cobalt pentlandite (Co9S8): calculated and measured properties

### Volume
| source | value | notes |
|---|---|---|
| r²SCAN | 13.52 Å³/atom | calculated |
| PET-OMAD-S (machine-learned potential) | 13.15 Å³/atom | calculated |
| PET-OMat-S (machine-learned potential) | 13.97 Å³/atom | calculated |
| LDA | 12.91 Å³/atom | calculated |
| GGA-PBE | 13.8 Å³/atom | calculated |
| MACE-MPA-0 (machine-learned potential) | 13.86 Å³/atom | calculated |
| GGA-PBEsol | 13.19 Å³/atom | calculated |
| r²SCAN+rVV10 | 13.33 Å³/atom | calculated |
| lab | 14.39 Å³/atom | diffraction |

### Formation energy
| source | value | notes |
|---|---|---|
| GGA-PBE | -0.483 eV/atom | calculated |
| r²SCAN+rVV10 | -0.449 eV/atom | calculated |
| r²SCAN | -0.43 eV/atom | calculated |
| lab | -192 kcal/mol, or -0.49 eV/atom | formation enthalpy, 298 K |
| lab | -197 kcal/mol, or -0.5025 eV/atom | formation enthalpy, 298 K |
| lab | -820 kJ/mol, or -0.5 eV/atom | formation enthalpy |

### Density
| source | value | notes |
|---|---|---|
| r²SCAN | 5.69 g/cm³ | calculated |
| GGA-PBE | 5.57 g/cm³ | calculated |
| r²SCAN+rVV10 | 5.76 g/cm³ | calculated |
| lab | 5.34 g/cm³ | pentlandite, X-ray cell |
| lab | 5.321 g/cm³ | pycnometry |